Simulation summary

We ran PBEsol on ordered Sn₂.₅Ge₀.₅C₂ in R3m, no. 160 (pressurized to 10 GPa) and found that its density of electronic states g(E) within roughly 0.2 eV on either side of the Fermi level is 0.168 states/eV per atom.
We ran r2SCAN+SOC on an isolated sheet of NbWS₄ and found that its workfunction is 6.06 eV.
We ran AM05 on TaInS₂ in P6̄m2, no. 187 and found that its density of electronic states g(E) within roughly 0.2 eV on either side of the Fermi level is 0.312 states/eV per atom and its average band velocity magnitude at E_F is 5.094 10⁵ m/s.
When CsCl-type RuAl is calculated with PBEsol (remark: without LO-TO splitting), the highest phonon wavenumber at q = 0 (without LO–TO splitting) is 322 cm^-1.
Experiment gives ZnGeN2 (Pna21) a band gap of 3.2 eV (powder, diffuse reflectance at room temperature). When ZnGeN2 in P3m1 is calculated with PW91, the calculated energy gap is 0.00 eV.
When WCrO₆ in P4/mmm, no. 123 is calculated with revPBE, the formation energy is -1.62 eV/atom.
As measured, Fe2TiO4 (Fd-3m) has a volume of 11.14 Å³/atom (diffraction). When Fe₂TiO₄ in Fd3̄m, no. 227 is calculated with PBEsol, the mean atomic volume is 10.6 Å3/atom.
We ran SevenNet-0 (machine-learned potential) on PdPtGeSi in Pm, no. 6 (biaxially strained by +1% in the (001) plane) and found that its mean atomic volume is 16.1 Å3/atom.
When ordered BaZr₀.₅Ti₀.₅O₃ in P4mm, no. 99 (biaxially strained by -3% in the (001) plane) is calculated with PBEsol, the static k value is 33.3.
When MnCoPdNi in Pmmm, no. 47 is calculated with r²SCAN, the magnetic moment per atom is 1.65 μB per atom.
We ran rev-vdW-DF2 on ordered NiGe₀.₅Si₀.₅ in Cm, no. 8 (remark: doubtful: it includes the strain energy of another functional's geometry) and found that its formation energy is -0.38 eV/atom.
We ran MACE-MPA-0+D3(BJ) (machine-learned potential) on MoSSe in P-6m2 (-0.5% uniaxial strain along [11-20]) and found that its mean atomic volume is 18.9 Å3/atom.
When NbWS₂Se₂ in P3m1, no. 156 (ε_biax = -2.4% in the (0001) plane, all other strains zero) is calculated with PBE+D3(BJ), the density of electronic states g(E) within roughly 0.2 eV on either side of the Fermi level is 0.456 states/eV per atom, the strain energy is 18.01 meV per atom and the ⟨σ_∥⟩ (tension positive) is -6.379 GPa.
We ran MACE-MPA-0 (machine-learned potential) on TaSiC₂ in P4̄m2, no. 115 and found that its VRH shear modulus G is 40.22 GPa, its Young's modulus (Voigt–Reuss–Hill average) is 111.0 GPa, its elastic stiffness constant C11 is 260.1 GPa, its elastic stiffness constant C12 is 76.88 GPa, its elastic stiffness constant C13 is 115.0 GPa and its elastic stiffness constant C33 is 252.4 GPa.
When ThOs2B2 in Fddd (+0.5% biaxial strain in the (010) plane) is calculated with SevenNet-l3i5 (machine-learned potential), the strain energy is 0.739 meV per atom and the ⟨σ_∥⟩ (tension positive) is 1.524 GPa.
When Rh₂Ni₃Al₁₀ in P4/mmm, no. 123 is calculated with PBEsol, the density of electronic states g(E) within roughly 0.4 eV on either side of the Fermi level is 0.413 states/eV per atom.